Simulation summary

Compound; Symmetry; Functional; Volume per atom [A^3/atom]; experiment
Sc2Ba3S6; I4/mmm, #139; PET-MAD-S 1.6 (machine-learned potential); 28; -
NaNO2; Imm2, #44; SevenNet-l3i5 (machine-learned potential); 14; volume 13.92 Å³/atom (diffraction)
Ru2CoPtSi8; P2/m; GGA-PBE; 15; -
CdZn4S4Te; Cm; GGA-PBEsol; 22; -
cubic inverse perovskite Ca3GeO; -; GGA-PBE; 21; volume 21.14 Å³/atom (diffraction)
ZrLaBr2; R3m, #160; PBE+D3(BJ); 29; -
In4N3Br3; Cm; MACE-MPA-0 (machine-learned potential); 25; -
Bi2O2Se; I4/mmm, #139; PET-OMat-S (machine-learned potential); 19; volume 18.49 Å³/atom (diffraction)
GaAl3N4; Cm, #8; PET-OMAD-S (machine-learned potential); 11; -
NaSbTe2; C2/m, #12; GGA-PBEsol; 31; -
In4Sb3As; P-43m, #215; PET-OMat-S+D3(BJ) (machine-learned potential); 33; -
WSiC2; R3m; PET-OMat-S (machine-learned potential); 12; -
SnInAg; Amm2, #38; PET-OMAD-S (machine-learned potential); 22; -
ZnRu2Ge; P4/mmm, #123; SevenNet-l3i5 (machine-learned potential); 14; -
HgZnSe2; P63mc; GGA-PBEsol; 26; -
ZnCdTe2; P3m1, #156; GGA-PBE; 33; -